Computed values

PBEsol run on NiFe3B4 [Pm, #6] finished: computed band gap = 0.0 eV
r²SCAN run on NiPdRuSi6 [Imm2, #44] finished: density = 5.534 g/cm³, mean distance to the nearest neighbour = 2.362 Å, lattice constant a = 3.873 Å, lattice constant b = 5.703 Å, lattice constant c = 11.81 Å, mean distance from the Ru site to its 8 nearest neighbours = 2.436 Å
PBE run on LaB2 [P6/mmm], +1.5% biaxial strain in the (11-20) plane finished: volume = 14 Å³ per atom
PBEsol run on cubic strontium zirconium trioxide, under 7.5 GPa finished: electron effective mass = 0.46 electron masses
WC run on TiZrBa2O6 [Pmm2, #25], uniaxially strained by +1.5% along [001] finished: electron effective mass = 0.68 electron masses
PBE run on fluorite-type cobalt disilicide, +1.5% isotropic strain within the (001) plane finished: density of states within about 0.2 eV of the Fermi level = 0.358 states/eV per atom, mean Fermi velocity = 7.201 10⁵ m/s, energy relative to the unstrained cell = 3.618 meV/atom, mean in-plane stress, positive in tension = 3.065 GPa
PBEsol run on Zn2GeSiN4 [Pc, #7], uniaxially strained by +2.4% along [001] finished: energy relative to the unstrained cell = 5.413 meV/atom, uniaxial stress, positive in tension = 6.853 GPa
PET-MAD-S 1.6 (machine-learned potential) run on Cu3SbSe4 [R3m, #160] finished: volume = 23 Å³ per atom; vs experimental value: Cu3SbSe4 (I-42m): volume 22.59 Å³/atom (diffraction)
PBE+U run on FeMn3F10 [P21/c, #14] finished: volume = 14 Å³ per atom
PBEsol run on Zn13Fe [C2/m, #12] finished: density of states within about 0.4 eV of the Fermi level = 0.294 states/eV per atom
r²SCAN run on Si3C [P21/m] finished: volume = 15 Å³ per atom
PBEsol run on AgW4 [Fmmm, #69], -1.2% isotropic strain within the (001) plane finished: density of states within about 0.2 eV of the Fermi level = 0.536 states/eV per atom
LDA run on Ga6Se5S [Cm, #8] finished: computed band gap = 0.7 eV
PBEsol run on yttrium trichloride [Pm-3m, #221] finished: bulk modulus = 39 GPa
PBEsol run on CaBa2As2 [Cmc21, #36], +1.2% isotropic strain within the (001) plane finished: longest distance from Ca to its first shell of neighbours = 3.008 Å, strain normal to the (001) plane = -1.342 %
HSE06@PBE run on Zn2CaS2Te [Imm2, #44] finished: computed smallest direct gap = 1.613 eV
SCAN run on HfZrTiN3 [P3m1] (remark: doubtful: it includes the strain energy of another functional's geometry) finished: formation energy = -2.0 eV per atom
AM05 run on MgSnN2 [R3m] finished: volume = 14 Å³ per atom
BLYP run on β-iron monoboride, (001) plane strained biaxially by +1.6%, remaining dimensions unchanged finished: density of states within about 0.2 eV of the Fermi level = 0.834 states/eV per atom, spin polarisation near the Fermi level = -73.43 %, largest spin moment on one atom = 1.216 μB; vs experimental value: unstrained FeB (Pnma): ordered moment 1.1 μB (for Fe, 4 K, magnetisation)
PBEsol run on CdZn4Se5 [I-4m2] finished: formation energy = -0.6 eV per atom
HSE06@PBE run on SnZn2GeO6 [R3, #146] finished: computed smallest direct gap = 4.111 eV
mBJ+SOC run on Pb4SSeTe2 [Pmm2], +1.6% biaxial strain in the (010) plane (remark: doubtful) finished: electron effective mass = 0.11 electron masses
PBE run on PtCo2Ge [Fm-3m, #225] (remark: without LO-TO splitting) finished: highest zone-center phonon = 206 cm⁻¹
PBEsol run on Pd2CoSi6 [I4/mmm, #139] finished: density = 5.588 g/cm³, mean distance to the nearest neighbour = 2.389 Å, lattice constant a = 3.812 Å, lattice constant c = 18.01 Å, mean distance from the Pd site to its 8 nearest neighbours = 2.487 Å
PBE run on CsPbCl2Br [P4/mmm], -1.2% biaxial strain in the (100) plane finished: lattice constant c = 5.960 Å, density = 4.193 g/cm³, mean distance to the nearest neighbour = 3.113 Å, shortest distance from Cs to its first shell of neighbours = 4.039 Å, longest distance from Cs to its first shell of neighbours = 4.143 Å, strain normal to the (100) plane = 0.399 %
SevenNet-0 (machine-learned potential) run on Al5Ni2CoRu [Pmm2, #25], under 8 GPa finished: volume = 14 Å³ per atom
optB88-vdW run on Cu2Na [Fd-3m, #227] finished: bulk modulus = 68 GPa
r²SCAN run on Zn4TeSSe2 [P3m1, #156], +2% isotropic strain within the (0001) plane finished: strain normal to the (0001) plane = -1.149 %
PBE run on molybdenum monocarbide [P63/mmc, #194], under 10 GPa finished: lattice constant a = 2.884 Å, lattice constant c = 5.678 Å, density = 8.766 g/cm³, mean distance to the nearest neighbour = 2.188 Å, shortest distance from Mo to another atom = 2.188 Å; vs experimental value: MoC (phase not stated) at ambient pressure: density 9.2 g/cm³
HSE06@PBE run on gallium mononitride finished: computed smallest direct gap = 3.216 eV; vs experimental value: band gap 3.39 eV (2H, 300 K)
PET-OMat-S (machine-learned potential) run on NbTaLi2S6 [R3, #146], (0001) plane strained biaxially by +2%, remaining dimensions unchanged finished: energy relative to the unstrained cell = 5.396 meV/atom, mean in-plane stress, positive in tension = 2.137 GPa
vdW-DF run on C5Si7 [P3m1, #156], under 3 GPa finished: density of states within about 0.4 eV of the Fermi level = 0.175 states/eV per atom